Simulation summary

Compound  Space group  System  Functional  Theoretical band gap [eV]  experiment
monoclinic BiInS₂ (bismuth indium sulfide)  P2₁/m  -  HSE06  0.23  -
monoclinic K₂B₂S₇  C2/c  -  r2SCAN+rVV10  2.88  -
rhombohedral TiMg₁₅Si₈O₃₂  R3̄m  -  r2SCAN0  3.67  -
triclinic ZrTi₂O₆ (zirconium titanium oxide)  P1  -  HSE06  4.38  -
monoclinic WBi₇Sb₂₄S₄₈  Cm  -  HSE06  0.91  -
CuGa2AsTe2  I-4m2  -  HSE06  0.87  -
tetragonal Al₂SiTe  I4̄2d  -  HSE06  1.58  -
rhombohedral TeO₃  R3̄c  -  HSE06  3.00  band gap 3.25 eV (VF3-type rhombohedral (phase I, beta-TeO3), powder)
tetragonal Ta₅W₃ intermetallic  P4/mmm  -  r2SCAN  0.00  -
orthorhombic InAsSe  Pnma  -  DD-RSH-CAM with spin-orbit coupling  1.32  -
PbSb2O6-type CaSb₂O₆  -  start: r²SCAN  GW (G₀W₀@r2SCAN)  5.59  band gap 3.6 eV (layered structure)
orthorhombic MgPt₃O₆ (magnesium platinum oxide)  Cmmm  -  HSE06  1.33  -
alpha-AgMgSb  -  -  r2SCANh  0.55  band gap 0.16 eV (estimate from experiment)
kesterite SnBeCu₂Se₄  -  -  HSE06+D3  1.43  -
cubic Co₂TiIn intermetallic  Fm3̄m  -  r2SCAN  0.00  -
monoclinic LaGeS₃  P2₁/c  -  HSE06 with spin-orbit coupling  2.86  -
cubic UCo₂ intermetallic  Fd3̄m  -  PBEsol  0.00  band gap 0 eV (a metal, no gap)
tetragonal ZrTi₂Co₃ intermetallic  P4/mmm  -  r2SCAN  0.00  -
cubic Cd₃BeTe₄ (cadmium beryllium telluride)  P4̄3m  -  evGW0  2.49  -
tetragonal Pt₂ZnAl intermetallic  P4/mmm  -  r2SCAN  0.00  -
Pb15CuS48  Cm  -  r2SCAN+rVV10  0.46  -
rhombohedral Sc₃IrO₆ (scandium iridium oxide)  R3̄  -  an optimally tuned hybrid with spin-orbit coupling  4.05  -
cubic Mo₄GaTe₄Se₄  F4̄3m  -  HSE06  0.81  -
orthorhombic BaKPSe₄  Pnma  -  HSE06  2.05  -
rhombohedral Ba₂MgB₂O₆  R3̄m  -  HSE06  6.61  -
monoclinic Zn₁₅GeO₁₆  Cm  -  B3LYP  2.45  -
orthorhombic Ru₂Si₃  -  -  HSE06  1.09  band gap 1.1 eV (300 K)
rhombohedral CaVO₂ (calcium vanadium oxide)  R3̄m  -  r2SCANh  3.01  -
rhombohedral RbIrS₂ (rubidium iridium sulfide)  R3̄m  -  DD-r2SCANH with spin-orbit coupling  2.35  -
orthorhombic Ba(OH)₂·3H₂O  Pnma  -  HSE06  6.62  -
orthorhombic Ca₂ZrO₄ (calcium zirconium oxide)  Pbca  -  r2SCAN  4.45  -
ZnTiN2  I-42d  -  r2SCAN  1.99  -